Computed values

When tetragonal Rb2ZrClBr5 (I4mm, no. 107) is calculated with PBEsol (remark: without LO-TO splitting), the highest Γ-point phonon frequency is 303 cm^-1.
We ran PET-OMat-S (machine-learned potential) on NbCu8 (I4/mmm) and found that its volume per atom is 12.7 Å³/atom.
When tetragonal Zr2Pd2InBi (I-42d, no. 122) is calculated with PBEsol, the directional harmonic mean hole mass ⟨1/m_h*⟩⁻¹ is 0.625 m_e, the G_VRH is 52.92 GPa, the Hill Young's modulus E_H is 138.7 GPa, the c11 is 184.5 GPa and the c12 is 91.33 GPa.
We ran HSE06+D3 on rhombohedral silver cyanide (R3m, no. 160) and found that its calculated bandgap energy is 4.68 eV.
When trigonal SrFeRuO6 (P312, no. 149) is calculated with r2SCAN, the lattice parameter a is 5.052 angstrom, the unit cell dimension c is 5.321 angstrom, the density ρ is 4.809 g/cm³ and the average nearest-neighbor distance is 1.935 angstrom.
We ran rev-vdW-DF2 on MgSb4Te7 (P-3m1) and found that its formation energy per atom is -0.25 eV per atom.
When cubic YTiF6 (Fm-3m, no. 225) (biaxial ε_∥ = -0.5%, (110) plane) is calculated with r2SCAN, the magnetization M is 0.12 μB/atom.
When monoclinic ScSb3Se4Te2 (Cm, no. 8) is calculated with rev-vdW-DF2, the volume per atom is 28.6 Å³/atom.
When rhombohedral Hg2Zn5S5Se2 (R3m, no. 160) ((0001)-plane biaxial strain: +1.6%, cell clamped out of plane) is calculated with r2SCAN, the calculated bandgap energy is 1.03 eV.
When hexagonal Mn4HgGaC2 (P-6m2, no. 187) is calculated with PBEsol, the average DOS within approximately ±0.2 eV of the Fermi level is 0.533 states/eV per atom, the spin polarization ratio near the Fermi energy is -19.10 % and the largest single-site spin moment (m_max) is 2.170 μ_B.
When cubic Ni5O8 (F-43m, no. 216) is calculated with PET-OMat-S (machine-learned potential), the volume per atom is 10.6 Å³/atom.
We ran QSGW on Pb2HfTiO6 (P4/mmm) and found that its calculated bandgap energy is 3.22 eV.
When NaSbO3 (Cmcm) (-2% uniaxial strain along [010]) is calculated with SevenNet-l3i5 (machine-learned potential), the energy difference ΔE with respect to the unstrained lattice is 3.614 meV per atom and the uniaxial stress (+ tensile, − compressive) is -4.936 GPa.
When AuSbO2 (R-3m) is calculated with AM05, the lowest Γ-point phonon frequency excluding acoustic modes (imaginary reported as negative) is 20.92 cm^-1.
We ran AM05 on triclinic C38H40Cl6N6O2S2 (P-1, no. 2) (at 0.5 GPa) (remark: doubtful) and found that its electron band mass is 1.04 m_e.
When cubic Tm3PbB (Pm-3m, no. 221) is calculated with r2SCAN, the volume per atom is 24.7 Å³/atom.
When MgZn5Se6 (P-62m) is calculated with WC (remark: doubtful: it includes the strain energy of another functional's geometry), the formation energy per atom is -0.58 eV per atom.
We ran PBEsol on orthorhombic NaTaF3 (Imma, no. 74) (remark: without LO-TO splitting) and found that its highest Γ-point phonon frequency is 545 cm^-1.
When rhombohedral TiW2Mo4Al (R-3m, no. 166) (R-3m ordering, 50% unlike pairs) is calculated with rMS-RPBEl (remark: doubtful: it includes the strain energy of another functional's geometry), the E_rel (reference: R-3m ordering, 100% unlike pairs) is 27.91 meV per atom.
We ran MN12-SX on hexagonal CeNiSi (P6_3/mmc, no. 194) and found that its calculated bandgap energy is 0.00 eV.
When tetragonal ordered Cd0.25Zn0.75Te (I-42m, no. 121) is calculated with PET-OMat-S (machine-learned potential), the c44 is 25.53 GPa, the ν (Hill average) is 0.300, the polycrystalline longitudinal sound velocity is 3.467 km s⁻¹, the shear sound speed (polycrystalline) is 1.852 km s⁻¹ and the Debye temperature from elastic wave velocities is 195.8 K.
When monoclinic C6H14N4O6 (P2_1/c, no. 14) (biaxial ε_∥ = +1.5%, (100) plane) is calculated with HSE06+D3 (remark: doubtful), the electron band mass is 7.20 m_e.
We ran LDA+U on PbCuF4 (C2/m) and found that its directional harmonic mean hole mass ⟨1/m_h*⟩⁻¹ is 2.243 m_e and its largest single-site spin moment (m_max) is 0.780 μ_B.
When cubic MnCu2Sb (Fm-3m, no. 225) is calculated with LDA, the magnetization M is 0.94 μB/atom.
We ran rigid-ion Morse (force field) on kyanite (Al2SiO5) (P-1) (-1.5% uniaxial strain along [010]) and found that its volume per atom is 9.0 Å³/atom. Measurements on unstrained Al2SiO5 (P-1) find a volume of 9.19 Å³/atom (diffraction).
When orthorhombic Sn2Si2CGe3 (Cmm2, no. 35) ([001], [010] shear strain component = +1.5%) is calculated with vdW-DF-C09, the average DOS within approximately ±0.2 eV of the Fermi level is 0.142 states/eV per atom.
We ran PBEsol on tetragonal PbCdTe2 (P4/mmm, no. 123) and found that its volume per atom is 27.9 Å³/atom.
When Ti2CoAl3 (R-3m) is calculated with SevenNet-l3i5 (machine-learned potential), the lowest Γ-point phonon frequency excluding acoustic modes (imaginary reported as negative) is 59.93 cm^-1.
We ran r2SCAN on chalcopyrite zinc germanium arsenide (I-42d, no. 122) and found that its volume per atom is 22.6 Å³/atom. When it is measured, the volume is 22.40 Å³/atom (diffraction).
We ran r2SCAN on trigonal TaSiGe (P3_112, no. 151) (uniaxial [0001] strain of -1.6%) and found that its lattice parameter a is 4.890 angstrom, its unit cell dimension c is 6.543 angstrom, its density ρ is 10.36 g/cm³, its average nearest-neighbor distance is 2.583 angstrom, its shortest center-to-vertex distance in the Ge coordination polyhedron is 2.571 angstrom and its maximum distance from Ge to its first-shell neighbors is 2.891 angstrom.
When tetragonal Zr2GeBiTe2 (P-4m2, no. 115) is calculated with rev-vdW-DF2, the lowest Γ-point phonon frequency excluding acoustic modes (imaginary reported as negative) is 64.79 cm^-1, the reflectance at 589 nm is 50.48 %, the refractive index n (λ = 589 nm) is 4.120, the 589 nm extinction coefficient is 2.658, the refractive index n (λ = 193 nm) is 1.207 and the 193 nm extinction coefficient is 2.321.
We ran HSE06+D3 on hexagonal ordered In0.25Al0.75S (P6_3mc, no. 186) and found that its volume per atom is 23.2 Å³/atom.